When diamond-cubic Ge is calculated with HSE06, the lattice parameter a is 5.685 angstrom. Experimentally, it has a = 5.658 Å (diamond, table headed low temperature).

We ran r2SCAN on MnSiO3 [P21/c] and found that its cohesive energy E_coh is 5.87 eV atom⁻¹.

We ran PBE on cubic C [Fd-3m] and found that its elastic modulus C33 is 1051 GPa, its elastic modulus C44 is 558 GPa and its elastic modulus C66 is 558 GPa. As measured, it has a C44 of 574 GPa (diamond, single crystal, 300 K, inelastic X-ray scattering).

When CaCu5-type Ni5La [P6/mmm] is calculated with RPBE, the magnetization M is 0.25 μB/atom.

We ran revTPSS on ThS [Fm-3m] and found that its lattice parameter a is 5.696 angstrom. Measurements on it find a = 5.685 Å (X-ray diffraction).

When cubic SnTiNi2 [Fm-3m] is calculated with vdW-DF-cx, the E_f is -0.48 eV atom⁻¹. In the lab, it shows a formation enthalpy of -187 kJ/mol (298 K, direct reaction calorimetry).

We ran vdW-DF-cx on lorándite TlAsS2 and found that its E_f is -0.28 eV atom⁻¹.

We ran vdW-DF3-opt2 on hexagonal CrH [P63/mmc] and found that its shear modulus of a randomly oriented polycrystal is 162 GPa, its E_iso is 403 GPa, its isotropic Poisson's ratio is 0.240, its elastic modulus C11 is 446 GPa, its elastic modulus C12 is 175 GPa and its elastic modulus C13 is 151 GPa.

When orthorhombic Au3Hf [Pmmn] is calculated with optB88-vdW, the lattice parameter a is 4.847 angstrom, the b is 6.119 angstrom and the lattice constant c is 4.942 angstrom.

We ran r2SCAN on B20 FeGe and found that its cohesive energy E_coh is 4.15 eV atom⁻¹.

We ran r2SCAN on trigonal In3Pd2 [P-3m1] and found that its atomic volume is 20.0 Å³ per atom.

We ran SCAN on MgCr2O4 [Cmcm] and found that its K0 is 208 GPa. Measurements on it find a bulk modulus of 185.4 GPa (with its pressure derivative fixed at 4, by x-ray diffraction under pressure).

When filled skutterudite Ru4CeP12 is calculated with BLYP, the atomic volume is 16.5 Å³ per atom.

We ran PBE on orthorhombic PtCe [Cmcm] and found that its lattice parameter a is 3.861 angstrom, its b is 11.135 angstrom and its lattice constant c is 4.408 angstrom. In the lab, it shows a = 3.884, b = 10.845, c = 4.516 Å (diffraction, on the paper's own axes).

We ran optB88-vdW on tetragonal UAs2 [P4/nmm] and found that its U spin moment is 1.57 Bohr magnetons. Experimentally, UAs2 (P4/nmm) has an ordered moment of 1.61 μB (for U).

When 211 MAX phase AlV2C is calculated with vdW-DF3-opt2, the atomic volume is 11.8 Å³ per atom.

When pyrite-type RhSe2 [Pa-3] is calculated with r2SCAN+D3, the Rh spin moment is 0.00 Bohr magnetons.

When transjordanite (Ni2P) is calculated with HSE06, the atomic volume is 10.7 Å³ per atom. Experiment gives it a volume of 11.17 Å³/atom (diffraction).

We ran r2SCAN on NdAlGe [I41md] and found that its lattice constant c is 14.662 angstrom. When NdAlGe (I41md) is measured, a = 4.226, c = 14.604 Å (tetragonal LaPtSi type, 20 K, neutron powder diffraction).

We ran PBE on covellite CuS [P63/mmc] (remark: without LO-TO splitting) and found that its highest Γ-point phonon frequency is 428 1/cm. Experimentally, CuS (hexagonal covellite, P63/mmc) has a highest zone-centre phonon of 474.6 cm⁻¹ (powder, nanostructure, Raman spectroscopy).

We ran B3LYP on orthorhombic Cu2Cs3I5 [Pnma] and found that its E_f is -1.24 eV atom⁻¹.

When tetragonal Ag2KSbS4 [I-42m] (r2SCAN+rVV10 optimized structure) is calculated with HSE06, the calculated energy band gap is 1.29 eV.

We ran HSEsol on cubic Laves phase Pt2Gd and found that its lattice parameter a is 7.608 angstrom. As measured, Pt2Gd (Fd-3m) has a = 7.637 Å (MgCu2 type).

When Pb3Bi(PO4)3 [Cc] (on the r2SCAN structure) is calculated with TASK, the calculated smallest direct band-gap energy Eg,dir is 5.47 eV.

When CsOH [Cmc21] is calculated with BLYP, the calculated energy band gap is 2.48 eV.

When monoclinic MoAg2I4O14 [C2/c] is calculated with PBE+U, the lattice parameter a is 12.719 angstrom, the b is 5.895 angstrom, the lattice constant c is 17.815 angstrom and the lattice angle β is 98.28 deg.

When scheelite-type MoSrO4 is calculated with PBE, the calculated energy band gap is 3.72 eV.

We ran RPBE on tetragonal Ag5CsTe3 [P42/mnm] and found that its atomic volume is 31.0 Å³ per atom. In the lab, Ag5CsTe3 (P42/mnm) shows a volume of 27.51 Å³/atom (diffraction).

When C14 Fe2Ta is calculated with optB86b-vdW, the Ta spin moment is 0.08 Bohr magnetons and the Fe spin moment is 1.06 Bohr magnetons.

We ran B3LYP on 6H-ZnBa3Sb2O9 and found that its calculated smallest direct band-gap energy Eg,dir is 4.10 eV.

When colquiriite-type AlSrLiF6 is calculated with RPBE, the elastic modulus C33 is 87.4 GPa, the elastic modulus C44 is 34.0 GPa and the elastic modulus C66 is 28.2 GPa.

We ran HSE06 on rhombohedral MoLi2O4 [R-3] and found that its calculated energy band gap is 6.12 eV.